formula; space group; case; experimental value; method; remark; result
Sr₂TiNbO₆; I4/m; uniaxial ε_[110] = +3%, ε_⊥ = 0; -; vdW-DF2; -; theoretical E_gap 0.00 eV
K₃HCl₂; P3̄m1; lattice parameters set to Rb₃HCl₂ values; -; GAM; without LO-TO splitting; highest phonon wavenumber at q = 0 (without LO–TO splitting) 508 cm-1
MgAg₃B; P6₃/mmc; -; -; DFT-r2SCAN; -; V/N 15.7 Å³ per atom
Li2ZnBr3Cl; Cm; -; -; SG4; -; "mean electronic dielectric constant ε_∞ 2.980; directionally averaged long-wavelength refractive index 1.726"
beta-lead dioxide; -; under biaxial strain of +1.5% in the (110) plane; unstrained PbO2 (P42/mnm): volume 13.88 Å³/atom (diffraction); DFT (LDA); -; V/N 13.9 Å³ per atom
V₈Pt; I4/mmm; -; -; DFT-HSE06; -; V/N 13.2 Å³ per atom
SnSiC; Cm; -; -; DFT-r2SCAN; -; "theoretical density 5.238 g cm⁻³; ⟨d_NN⟩ 1.914 Å; lattice parameter a 11.84 Å; b 3.340 Å; c lattice constant 5.557 Å; conventional-cell β 113.6 °"
Sc₂C₃N₆; C2/m; -; -; DFT-HSE06; -; theoretical E_gap 2.91 eV